Task: estimate the DFT (PBEsol) result for a 2D form of Y2CI2.
Answer: E_vac − E_VBM 5.04 eV

Task: estimate the r²SCAN+rVV10 result for the (001) surface of CoPSe (space group Pbca) (11.1 Å film).
Answer: E_vac − E_VBM 5.11 eV

Q: What does DFT (PBEsol) give for the (010) surface of orthorhombic YNbN2O (space group Pmc2_1, No. 26) (6.2 Å film)?
A: The E_vac − E_VBM is 5.38 eV.

Q: What does r2SCAN meta-GGA give for the (010) surface of monoclinic GaAlB2P4 (space group Cm, No. 8) (5.2 Å film)?
A: The E_vac − E_VBM is 5.57 eV.

Task: estimate the DFT-LDA result for a 2D form of monoclinic ZrTeS4 (space group C2/m, No. 12) (3 layers).
Answer: E_vac − E_VBM 6.11 eV

Task: estimate the HISS result for the (010) surface of B5P2AsSb2 (space group Imm2) (3.4 Å film).
Answer: E_vac − E_VBM 5.66 eV

Q: What does rev-vdW-DF2 give for a 2D form of trigonal SnO2 (space group P-3m1, No. 164) (2 layers)?
A: The E_vac − E_VBM is 8.50 eV.
Experiment gives SnO2 (rutile, P42/mnm) an ionisation energy of 8.5 eV.

Q: What does r2SCAN meta-GGA give for the (10-10) surface of Li2TeF6 (space group P-31m) (13.1 Å film)?
A: The E_vac − E_VBM is 6.15 eV.

Q: What does HLE16 give for the (11-20) surface of InAl3As4 (space group P3m1) (4.1 Å film)?
A: The E_vac − E_VBM is 6.79 eV.

Task: estimate the DFT (PBEsol) result for a (110) film of MgC2 (about 14 Å thick).
Answer: E_vac − E_VBM 6.36 eV

Q: What does r2SCAN meta-GGA give for the (100) surface of tetragonal AgCuAl2Te4 (space group I-42m, No. 121) (9.1 Å film)?
A: The E_vac − E_VBM is 5.21 eV.

Q: What does DFT-LDA give for the (100) surface of MgSeO4 (space group I-4) (13.5 Å film)?
A: The E_vac − E_VBM is 8.75 eV.